Computed values

crystal & space group & system & theory & remark & result & experimental value \\
\hline
RuNO$_2$F$_6$ & Cmmm & - & PBEsol+SOC & - & maximum site-projected spin moment 2.045 μB; maximum absolute local orbital moment 0.038 μB & - \\
YZn$_2$Al & R$\bar{3}$m & - & MS-B86bl & - & mean density of states in a window of roughly ±0.2 eV centred on E$_F$ 0.483 states/eV per atom; Fermi-surface average of v$_F$ 6.565 10⁵ m/s & - \\
LiInSe2 & P-4m2 & - & PBEsol & - & theoretical minimum direct band gap 1.177 eV & LiInSe2 (Pna21): band gap 2.85 eV \\
Fe2Pd4CuPt & Cmmm & at 4 GPa & EAM (force field) & - & minimum optical phonon frequency ω$_{min}$ at the Γ point (imaginary modes negative) 59.53 cm^-1 & - \\
Sr$_2$V$_2$O$_7$ & C2/m & - & rev-vdW-DF2 & - & mean atomic volume 16.5 A^3/atom & Sr2V2O7 (P41): volume 14.50 Å³/atom (diffraction) \\
KLiZrF6 & P312 & - & r2SCAN+D3(BJ)-ATM & doubtful & hole effective mass (harmonic mean over directions) 7.160 m_0 & - \\
Ge$_2$SeTe & R3m & -1.5% uniaxial strain parallel to [1$\bar{1}$00] & r2SCAN+rVV10 & doubtful: the gap is so narrow that the bands may be crossed or inverted & theoretical minimum direct band gap 1.239 eV & - \\
In$_2$Al$_2$SbAs$_3$ & P$\bar{4}$m2 & -0.75% uniaxial strain parallel to [001] & HSE06 & without LO-TO splitting & highest phonon wavenumber at q = 0 (without LO–TO splitting) 356 cm^-1 & - \\